Simulation summary

Calculations on ordered CuS0.5Se0.5 (P3m1, trigonal) (at 10 gigapascals) with PBE yield an atomic volume of 16.8 Å3/atom.
With CHGNet 0.3.0 (machine-learned potential), we obtain for Ni3Sb (Pm-3m) (remark: without LO-TO splitting) a maximum zone-center phonon frequency (no LO-TO splitting) of 178 1/cm.
Calculations on Rb2PtSi2 (P-3m1) with r2SCAN yield a computed energy gap of 0.18 eV.
Calculations on Eu2Ag8As (Amm2, orthorhombic) with PBE+U yield an atomic volume of 22.5 Å3/atom.
Calculations on CaZn2PAs (P2/m, monoclinic) with PBE yield a ΔH_f of -0.41 eV/atom.
Calculations on BN (Fmm2, orthorhombic) (ε_[010] = +1%, uniaxial) with rev-vdW-DF2 yield a lowest zone-centre optic mode frequency (negative when imaginary) of 746.4 1/cm.
With rev-vdW-DF2, we obtain for CuSnS2 (P4mm, tetragonal) a crystallographic density D_x of 5.062 g/cc, an average nearest-neighbor distance ⟨d_NN⟩ of 2.445 angstrom, a lattice constant a of 4.653 angstrom and a mean bond length between the Cu site and its 4 nearest neighbours of 2.331 angstrom.
Calculations on ZnSnO3 (R32, rhombohedral) (at 2.5 gigapascals) with LDA+U yield a directionally averaged hole effective mass (harmonic mean) of 1.708 m₀.
With PBE, we obtain for TaVO5 (P4/nmm) a crystallographic density D_x of 5.471 g/cc, an average nearest-neighbor distance ⟨d_NN⟩ of 1.746 angstrom, a lattice constant a of 6.850 angstrom, a c-axis lattice parameter of 4.035 angstrom and a mean bond length between the V site and its 6 nearest neighbours of 2.281 angstrom.
Calculations on Cs3Sb (Fm-3m, cubic) (at 2 gigapascals) with PBEsol yield an atomic volume of 40.8 Å3/atom.
Calculations on GeSi2O6 (C222) (-1% uniaxial strain along [001]) with GLLB-SC yield a computed lowest direct bandgap of 8.258 eV.
Calculations on an atomically thin sheet of Cu3Ga3Se2STe3 with PBEsol (remark: doubtful) yield an IP of 4.92 eV.
Calculations on ordered W0.75Mo0.25S1.75Se0.25 (P3m1, trigonal) with PBE yield an electron effective mass m* of 0.61 m₀.
With PET-OMAD-S (machine-learned potential), we obtain for VTi2C2N (P-3m1, trigonal) (remark: without LO-TO splitting) a maximum zone-center phonon frequency (no LO-TO splitting) of 705 1/cm.
Calculations on Cu2ZnSnSTe3 (P1, triclinic) (uniaxially strained by -3.6% along [001], zero transverse strain) with PBEsol yield a strain energy of 10.56 meV per atom and an axial stress under uniaxial loading (tensile positive) of -3.645 GPa.
With PBEsol, we obtain for HfZrMo2C4 (C2/m) (-2.4% biaxial strain in the (001) plane) a lattice constant a of 10.26 angstrom, a b of 3.078 angstrom, a c-axis lattice parameter of 5.571 angstrom, a crystallographic density D_x of 9.776 g/cc, an average nearest-neighbor distance ⟨d_NN⟩ of 2.172 angstrom and a minimum distance from Mo to its nearest neighbors of 2.145 angstrom.
With LDA, we obtain for GeTe (P63mc) an atomic volume of 32.2 Å3/atom. In the lab, GeTe (Fm-3m) shows a volume of 27.16 Å³/atom (diffraction).
With PBE, we obtain for LaYSc2O6 (P-3m1, trigonal) an atomic volume of 14.5 Å3/atom.
With rev-vdW-DF2, we obtain for SiWO5 (Pm, monoclinic) (+1.5% biaxial strain parallel to (001), zero out-of-plane strain) (remark: doubtful) a directionally averaged hole effective mass (harmonic mean) of 3.504 m₀.
With PBE, we obtain for Ta2CrC3 (Immm, orthorhombic) ((001) in-plane biaxial strain of +2%) a computed energy gap of 0.00 eV.
Calculations on TiSiC2 (P3m1, trigonal) (P3m1 site ordering, fraction of unlike pairs = 38%) with PBEsol yield a directionally averaged hole effective mass (harmonic mean) of 0.624 m₀.
With PBE+U, we obtain for Sr2Mn2GeO7 (P-421m) a net magnetization of 0.67 Bohr magnetons per atom.
Calculations on Li2TeO3 (Cc) (+1% biaxial strain in the (100) plane) with LDA yield a strain energy of 0.518 meV per atom and a mean biaxial stress (tension positive) of 1.001 GPa.
Calculations on anduoite (RuAs2) with GW (G₀W₀@PBEsol) yield a computed energy gap of 0.75 eV. Experimentally, RuAs2 (Pnnm) has a band gap of 0.69 eV (powder, temperature-dependent resistivity).